{"formula": "Ru", "sg": "Fm-3m", "case": "(110) surface, 16.0 Å film", "xc": "DFT-LDA", "work function φ [eV]": 4.7, "lab value": "Ru (hcp, P63/mmc): work function 4.68 eV (polycrystal)"}
{"formula": "SrAl5Ga intermetallic", "sg": "P4mm", "xc": "MACE-MPA-0 (machine-learned potential)", "highest Γ-point phonon frequency of the simulation cell [1/cm]": 345.7}
{"formula": "strontium magnesium palladium silicide (Sr2MgPd4Si3)", "sg": "P-4m2", "case": "lead incorporated on the silicon sublattice (PbSi) (4-fold site), 1/12 substitution", "xc": "PET-OMat-S (machine-learned potential)", "substitutional energy [eV]": 0.2}
{"formula": "Sr8Sb5Te", "sg": "I-4", "case": "calcium incorporated on the strontium sublattice (CaSr) (site 1 of 2), 1/16 substitution", "xc": "r²SCAN", "D(E) averaged from about 0.4 eV below to about 0.4 eV above EF [states/eV per atom]": 0.558}
{"formula": "VInCGe", "sg": "R3m", "case": "2D sheet, 2 layers thick", "xc": "r2SCAN+rVV10", "remark": "doubtful", "work function φ [eV]": 4.0}
{"formula": "Nb2HfSi2C5", "sg": "Cm", "xc": "GGA-PBEsol", "D(E) averaged from about 0.4 eV below to about 0.4 eV above EF [states/eV per atom]": 0.345}
{"formula": "cesium beryllium iodide (CsBe2I5)", "sg": "C2", "case": "sulfur incorporated on the iodine sublattice (SI) (site 1 of 3), 1/20 substitution", "xc": "HSE", "substitutional energy [eV]": 1.4}
{"formula": "Sb8Te3", "sg": "C2/m", "case": "neutral nitrogen in an interstitial position (N_i), antimony-rich, 33 atoms/cell", "xc": "PET-OMAD-S (machine-learned potential)", "remark": "doubtful: it includes the strain energy of another functional's geometry", "defect formation enthalpy ΔHf [eV]": 2.1}
{"formula": "AuAl intermetallic", "sg": "Pnma", "case": "(100) face, 15.5 Å thick film", "xc": "rVV10", "surface formation energy [J/m^2]": 1.2}
{"formula": "Ti4GaAlN2", "sg": "P-6m2", "case": "(11-20) surface, 7.4 Å film", "xc": "r²SCAN", "work function φ [eV]": 3.3}
{"formula": "HgCd2SSe2", "sg": "Cmc21", "xc": "GGA-PBEsol", "bulk modulus B0 [GPa]": 54}
{"formula": "cobalt(II) sulfide (CoS)", "sg": "P-3m1", "xc": "AM05", "D(E) averaged from about 0.4 eV below to about 0.4 eV above EF [states/eV per atom]": 0.883}
{"formula": "magnesium zinc tungsten oxide (MgZn3W4O16)", "sg": "C2", "xc": "PET-OMAD-S (machine-learned potential)", "arithmetic mean of the Voigt and Reuss shear moduli [GPa]": 53.48, "Young's modulus (Voigt–Reuss–Hill average) [GPa]": 143.4, "highest Γ-point phonon frequency of the simulation cell [1/cm]": 883.0, "mixing enthalpy with respect to P2/c ZnWO4 and P2/c MgWO4 [meV atom⁻¹]": -0.177, "νH": 0.341, "aggregate compressional wave velocity VP [km/s]": 5.377}
{"formula": "NbMo3 intermetallic", "sg": "R-3m", "xc": "PET-MAD-S 1.6 (machine-learned potential)", "second-order elastic constant C44 [GPa]": 91.48, "νH": 0.289, "aggregate compressional wave velocity VP [km/s]": 5.369, "speed of sound (shear waves, polycrystal) [km/s]": 2.925, "θD from elastic constants [K]": 383.7}
{"formula": "Ga5In3P6As2", "sg": "R3m", "case": "neutral indium vacancy defect (VIn) (site 2 of 3), supercell of 48 atoms", "xc": "DFT-LDA", "remark": "doubtful", "total magnetic moment per cell [μB]": 1}
{"formula": "aluminum monoselenide (AlSe)", "sg": "P63mc", "xc": "DFT-LDA", "calculated largest Eg near the Fermi energy [eV]": 1.090, "calculated occupied-unoccupied gap [eV]": 1.090}
{"formula": "strontium cobalt niobium oxide (Sr2CoNbO6)", "sg": "Fm-3m", "case": "neutral niobium-on-cobalt antisite (NbCo), supercell of 40 atoms", "xc": "r²SCAN", "total magnetic moment per cell [μB]": 10, "maximum atom-resolved spin moment [μB]": 2.783}
{"formula": "indium gallium phosphide (In5GaP6)", "sg": "C2", "case": "(100) face, 6.2 Å thick film", "xc": "HISS", "E_vac − E_VBM [eV]": 5.8}
{"formula": "LaFe2 intermetallic", "sg": "Fd-3m", "case": "neutral oxygen in an interstitial position (O_i), supercell of 24 atoms", "xc": "HSEsol", "remark": "doubtful", "total magnetic moment per cell [μB]": 35.38}
{"formula": "ZrHfSSe3", "sg": "P2/m", "xc": "r2SCAN+D3(BJ)", "lattice constant a [angstrom]": 6.480, "b-axis lattice constant [angstrom]": 3.741, "cell parameter along the c axis [angstrom]": 12.24}
{"formula": "Ga2In5P2As5", "sg": "Cm", "case": "lead incorporated on the indium sublattice (PbIn) (site 1 of 5), 1/20 substitution", "xc": "HSE", "remark": "doubtful", "total magnetic moment per cell [μB]": 0.000, "maximum atom-resolved spin moment [μB]": 0.000}
{"formula": "Ca3Mg7In4 intermetallic", "sg": "P-1", "case": "barium incorporated on the calcium sublattice (BaCa) (18-fold site), 1/6 substitution", "xc": "r²SCAN", "D(E) averaged from about 0.4 eV below to about 0.4 eV above EF [states/eV per atom]": 0.453}
{"formula": "calcium dialuminate (CaAl4O7)", "sg": "C2/c", "case": "hafnium incorporated on the calcium sublattice (HfCa), 1/4 substitution", "xc": "r²SCAN", "lattice constant a [angstrom]": 13.04, "b-axis lattice constant [angstrom]": 8.976, "cell parameter along the c axis [angstrom]": 5.356, "avg. dopant–NN distance (5 neighbors) [angstrom]": 2.209, "volume change per atom [%]": -0.050}
{"formula": "AuCu2InSn4 intermetallic", "sg": "P-3m1", "case": "(11-20) face, 10.8 Å thick film", "xc": "HSE03", "calculated bandgap energy [eV]": 0.0}
{"formula": "HfTl2Cl4IBr", "sg": "Cm", "xc": "GGA-PBEsol", "remark": "doubtful", "hole effective mass (harmonic mean over directions) [m₀]": 1.072}
{"formula": "C3NH5Br", "sg": "P-1", "case": "2D sheet, 1L", "xc": "HISS", "remark": "doubtful", "hole effective mass (harmonic mean over directions) [m₀]": 2.986}
{"formula": "LiNbO2", "sg": "R3m", "case": "(11-20) surface, 8.7 Å film", "xc": "r²SCAN", "surface formation energy [J/m^2]": 2.4}
{"formula": "iridium zinc germanide (IrZn2Ge)", "sg": "P63/mmc", "case": "(0001) face, 4.1 Å thick film", "xc": "HSE", "D(E) averaged from about 0.2 eV below to about 0.2 eV above EF [states/eV per atom]": 0.166}
{"formula": "Au3Ag4 intermetallic", "case": "(001)-oriented film, t ≈ 12 Å, outermost Ag atoms replaced with Hg", "xc": "r²SCAN", "remark": "doubtful", "work function φ [eV]": 4.4}
{"formula": "SnGeSe2Te2", "sg": "P1", "xc": "PET-MAD-S 1.6 (machine-learned potential)", "bulk modulus B0 [GPa]": 17}
{"formula": "titanium diselenide (TiSe2)", "sg": "Pca21", "xc": "sX-LDA", "calculated bandgap energy [eV]": 0.6, "lab value": "TiSe2 (1T, normal state (1x1x1), P-3m1): band gap 0.08 eV (300 K, ARPES)"}
{"formula": "ScRu4Sn6 intermetallic", "sg": "I-42m", "case": "(100) face, 10.2 Å thick film", "xc": "DFT-LDA", "remark": "doubtful: it includes the strain energy of another functional's geometry", "surface formation energy [J/m^2]": 1.8}